Computed values

When TiZrO4 (I-4m2) (+2% biaxial strain in the (001) plane) is calculated with DFT (PBE), the volume is 13 Å³/atom.
We ran PET-OMAD-S (machine-learned potential) on SnGe (R-3m) and found that its volume is 29 Å³/atom.
We ran DFT (PBE) on rhombohedral Al4C3 (+3% biaxial strain in the (0001) plane) and found that its energy relative to the unstrained cell is 25.17 meV/atom and its mean in-plane stress, positive in tension is 10.88 GPa.
When Nb5N6 (P6_3/mcm) (+1.5% biaxial strain in the (0001) plane) is calculated with DFT (r2SCAN), the lattice constant a is 5.287 Å, the lattice constant c is 10.31 Å, the density is 7.296 g/cm³, the mean distance to the nearest neighbour is 2.160 Å, the shortest distance from N to its first shell of neighbours is 2.144 Å and the longest distance from N to its first shell of neighbours is 2.204 Å. In the lab, unstrained Nb5N6 (P63/mcm) shows a = 5.193, c = 10.38 Å (diffraction).
We ran RPBE on Ga3SbS4 (I4/mmm) (-4.5% biaxial strain in the (001) plane) and found that its calculated band gap is 0.0 eV.
When ZrHfO4 (P-4m2) (-2% uniaxial strain along [001]) is calculated with DFT (r2SCAN), the calculated band gap is 4.5 eV.
When MoHfO5 (I4mm) is calculated with PET-MAD-S 1.6 (machine-learned potential), the volume is 19 Å³/atom.
We ran DFT (PBEsol) on TaNb2AsO10 (Pm) (-3% uniaxial strain along [010]) (remark: doubtful: the gap is so narrow that the bands may be inverted) and found that its hole mass (harmonic mean over directions) is 1.896 m_e.